DFT results

crystal, space group, system, functional, remark, result, experiment
Pt2GeSi, P4/mmm, -, DFT-PBEsol, -, volume 14.8 Å³/atom, -
VMnFe4, P-6m2, -, DFT-r2SCAN, doubtful, computed band gap 0.00 eV, -
NaSnP, P63mc, -, PET-OMAD-S (machine-learned potential), -, shear modulus (Hill average) 17.93 GPa; Young's modulus (Hill average) 44.97 GPa; elastic constant C11 70.72 GPa; elastic constant C12 18.95 GPa; elastic constant C13 15.62 GPa; elastic constant C33 41.83 GPa, -
Sn5Pb3O8, P4mm, -, DFT-HSE06, -, computed band gap 0.38 eV, -
lithium oxide, Fm-3m, -2% isotropic strain within the (111) plane, rigid-ion Morse (force field), without LO-TO splitting, highest zone-center phonon frequency 619 cm-1, "unstrained Li2O (antifluorite, Fm-3m): highest zone-centre phonon = 520 cm⁻¹ (powder, Raman spectroscopy)"
CuAu-type NiPt, -, moments aligned ferromagnetically, DFT-PBE, doubtful: it includes the strain energy of another functional's geometry, formation energy -0.07 eV/atom, "Pt0.5Ni0.5 (alloy, Fm-3m): formation enthalpy = -9.264 kJ/mol, or -0.09601 eV/atom (298 K, solid solution, from solid Pt and Ni)"
AlBN2, P3m1, +1% isotropic strain within the (0001) plane, GW (G₀W₀@PBE), -, computed smallest direct gap 6.506 eV, -
GaAl2As2Sb, P3m1, -, r²SCAN+D4, -, hole mass (harmonic mean over directions) 0.198 m_e, -
GaAlN2, Cm, -, DFT-PBEsol, -, formation energy -1.02 eV/atom, -
TiSnPt2S8, C2/m, +2.4% isotropic strain within the (001) plane, GFN1-xTB (tight binding), doubtful: it relaxed to a cell whose proportions differ from the given one's by over 8%, volume 19.7 Å³/atom, -
B2NP, R3m, +2.4% uniaxial strain along [0001], GFN1-xTB (tight binding), -, computed smallest direct gap 1.219 eV, -
MnFeCoNi, Pmm2, -0.8% biaxial strain in the (001) plane, DFT-PBEsol, -, "density of states within about 0.2 eV of the Fermi level 1.199 states/eV per atom; mean Fermi velocity 2.273 10⁵ m/s; spin polarisation near the Fermi level 30.45 %; largest spin moment on one atom 2.098 μB; mean in-plane stress, positive in tension -4.588 GPa", -
lead sulfate, -, "2D form, cell parameters taken from SnSO4", revPBE, -, ionization energy 7.74 eV, -
Sn5S2SeTe2, I4mm, -, MACE-MPA-0 (machine-learned potential), -, formation energy -0.34 eV/atom, -
cuprous chromite, C2/m, -, DFT-HSE06, "doubtful: the k-points may have missed a band edge, or a crossing of bands", computed band gap 3.27 eV, CuCrO2 (R-3m): band gap = 3.2 eV
FeNi, P4/mmm, cell parameters taken from FePd, LDA (VWN), -, density of states within about 0.2 eV of the Fermi level 0.862 states/eV per atom; spin polarisation near the Fermi level -55.61 %; largest spin moment on one atom 2.788 μB, "unstrained FeNi (alloy, Fm-3m): ordered moment = 2.6 μB (for Fe, neutron diffuse scattering)"
CaY, Pm-3m, -3% uniaxial deformation along [110], DFT-r2SCAN, -, lowest optical phonon at the zone centre (negative if imaginary) 171.7 cm⁻¹, -
Sc2GaN3, Immm, -, MACE-MPA-0 (machine-learned potential), without LO-TO splitting, highest zone-center phonon frequency 572 cm-1, -
Zn5S2Se2Te, I-4m2, +2% uniaxial strain along [001], PET-MAD-S 1.6 (machine-learned potential), -, volume 22.6 Å³/atom, -
molybdenum ditelluride, -, "2D form, +6% uniaxial strain along the shortest lattice vector", DFT-PBE, -, work function 4.78 eV, -
CrTaN2, R-3m, cell parameters taken from CrMoN2, DFT-PBEsol, -, net magnetic moment 0.53 μB/atom, -
Ta2W3CN4, P-6m2, "+2% biaxial strain in the (11-20) plane, other dimensions held", DFT-r2SCAN, -, computed band gap 0.00 eV, -
Nb2AsP, Pc, -, DFT-PBEsol, -, density of states within about 0.4 eV of the Fermi level 0.262 states/eV per atom; energy relative to the Cc order 13.17 meV/atom, -
InSbS3, -, "2D form, cell parameters taken from BiSbS3", AM05, -, electron affinity 4.53 eV, -